First-principles data

| Compound | Symmetry | Case | Functional | Remark | Ionization energy [eV] | lab value |
|---|---|---|---|---|---|---|
| Ga2Al3Sb5 | Cm | (010) surface, 4.4 Å film | HSE06@PBE | - | 5.34 | - |
| ilmenite-type MgGeO3(11-20) surface | - | d_slab = 7.4 Å | GGA-PBEsol | - | 7.04 | - |
| InSc2N3(110) surface | #139 | d_slab = 6.8 Å | GGA-PBEsol | - | 4.13 | - |
| AlInPAs(11-20) surface | #156 | d_slab = 8.2 Å | GGA-PBEsol | - | 5.48 | - |
| GaP(110) surface | - | d_slab = 9.6 Å | GGA-PBEsol | - | 5.31 | ionisation energy = 6.01 eV ((110) face) |
| Bi2Te3 | #166 | 2D slab, 2 ML | PBE+D3 | - | 4.97 | Bi2Te3 (R-3m): ionisation energy = 5.3 eV (photoemission threshold) |
| GaSb(001) surface | #205 | d_slab = 3.8 Å | DFT-LDA | - | 5.18 | GaSb (F-43m): ionisation energy = 4.76 eV |
| MoO3-II | P21/m | sheet, 1 layer | DFT-LDA | - | 8.56 | MoO3 (Pnma): ionisation energy = 9.5 eV |
| chalcopyrite MgSiN2(110) surface | - | d_slab = 9.8 Å | r2SCAN meta-GGA | - | 5.54 | - |
| ZnHgSeTe(11-20) surface | #160 | d_slab = 4.3 Å | GGA-PBEsol | - | 5.39 | - |
| Sn3S2Se4 | - | Fe substituting for Sn (next to 3 S and 3 Se) in a sheet, 1 in 9 | HSE06 hybrid DFT | - | 6.58 | - |
| defect stannite Ga2ZnS4(101) surface | - | d_slab = 4.7 Å | GGA-PBEsol | - | 6.32 | - |
| BAs | - | Al_B center in a sheet, 1 out of 16 | GGA-PBEsol | - | 5.17 | - |
| Al3Ga2P2As3(100) surface | #44 | d_slab = 4.0 Å | GGA-PBEsol | - | 5.45 | - |
| rock-salt RbF | Fm-3m | (001) surface, 14.4 Å film | HSE06@PBE | - | 7.46 | - |
| CuPt-ordered InGaP2 | R3m | (11-20) surface, 10.0 Å film | GGA-PBEsol | - | 5.24 | - |
| γ-P3N5 | Imm2 | (100) surface, 3.9 Å film | LAK | - | 5.13 | - |
| HfO2 | Pca21 | (100) surface, 10.4 Å film | GGA-PBE | - | 7.16 | - |
| ZrSn3Se8 | P-3m1 | sheet, 2 layers | LAK | - | 6.37 | - |
| Mg2SnS3 | P-3m1 | (10-10) surface, 13.1 Å film | r²SCAN+D3(BJ) | - | 4.20 | - |
| Cd3SSe2(010) surface | #44 | d_slab = 19.1 Å | GGA-PBE | - | 5.79 | - |
| ordered InP0.4As0.6(11-20) surface | #160 | d_slab = 8.5 Å | GGA-PBEsol | - | 5.03 | - |
| HfSSe | #156 | 2D slab, 1L | r2SCAN meta-GGA | doubtful | 6.08 | - |
| ZnCdMgO3(010) surface | #8 | d_slab = 8.3 Å | GGA-PBEsol | - | 5.66 | - |
| hexagonal CdSe(10-10) surface | - | d_slab = 11.4 Å | WC | - | 5.77 | CdSe (P63mc): ionisation energy = 6.65 eV |
| SnZrS4 | #12 | 2D slab, 2 ML | DFT-LDA | - | 6.66 | - |
| CdPbS2(10-10) surface | #166 | d_slab = 6.9 Å | GGA-PBEsol | - | 5.50 | - |
| SiO2 | - | (0001) film, about 7 Å thick, with S for the outermost O | GGA-PBE | - | 7.13 | - |
| GaInNSb(11-20) surface | #156 | d_slab = 7.8 Å | GGA-PBEsol | - | 4.56 | - |
| WSeTe | #186 | 2D slab, 2 ML | DFT-LDA | doubtful | 4.34 | - |
| InGaSe2 | P63mc | sheet, 3 layers | HSE06@PBE | doubtful | 5.98 | - |
| α-SnO | - | 2D slab, 3 ML | r²SCAN+rVV10 | - | 4.41 | SnO (P4/nmm): ionisation energy = 4.65 eV (film, p-type, measured in air, photoelectron spectroscopy in air) |